Calculated properties

Formula  Symmetry  System  Functional  Remark  Result  lab value
Ta2RuN  P-6m2  -  r2SCAN meta-GGA  -  density of states N(E) averaged over approximately E_F ± 0.2 eV 0.859 states/eV per atom; mean Fermi speed 2.917 10⁵ m/s; isotropically averaged Drude plasma energy 4.547 eV; in-plane Drude plasma frequency 5.270 eV; free-carrier plasma energy in the c direction 2.546 eV; ρ × λ (directional average) 9.286 10⁻¹⁶ Ω m²  -
w-BN  -  (11-20) biaxial strain, ε = -0.5%  HSE06+BSE  -  binding energy of the lowest Q = 0 exciton 0.588 eV; first bright exciton energy E_X 9.485 eV; refractive index at 589 nm including excitonic effects 2.191  unstrained BN (4-coordinated): refractive index = 2.117 (at 589 nm); unstrained BN (hBN, P63/mmc): exciton binding energy = 149 meV (single crystal, optical absorption and cathodoluminescence)
TiZnAg2S3Te  Cm  -  DFT (PBEsol)  -  softest optical mode frequency at q = 0 (negative if unstable) 44.78 cm⁻¹  -
Al4CuIr2  R-3m  -  r2SCAN meta-GGA  -  formation enthalpy -0.8 eV atom⁻¹  -
ordered PtSi0.25Ge0.75  Pmm2  -  DFT (PBEsol)  -  theoretical band-gap energy 0.0 eV  -
TaV2  P-3m1  -  HSE06 hybrid DFT  -  theoretical band-gap energy 0.0 eV  TaV2 (C-15, Fd-3m): band gap = 0 eV (a metal, no gap)
Ag2P2O7  C2/m  +3.38% [001]/[010] shear strain  r2SCAN meta-GGA  without LO-TO splitting  highest optical phonon frequency at Γ 1111 cm⁻¹  -
Co2Ru2YLaB4  C222  +1.5% uniaxial deformation along [100]  BEEF-vdW  -  V/N 14 Å³ per atom  -
GaCdInF6  P312  -  GW (G0W0 from HSE06)  -  theoretical direct gap E_g,dir 6.210 eV  -
CuAgSb  F-43m  -  PET-OMAD-S (machine-learned potential)  without LO-TO splitting  highest optical phonon frequency at Γ 183 cm⁻¹  -
lonsdaleite Si  -  (11-20) biaxial strain, ε = +1%  HSE06 hybrid DFT  -  V/N 20 Å³ per atom  unstrained Si (Fd-3m): volume = 20.02 Å³/atom (diffraction)
CrB  Cmcm  -  r²SCAN-L  -  density of states N(E) averaged over approximately E_F ± 0.2 eV 0.670 states/eV per atom; mean Fermi speed 3.310 10⁵ m/s  -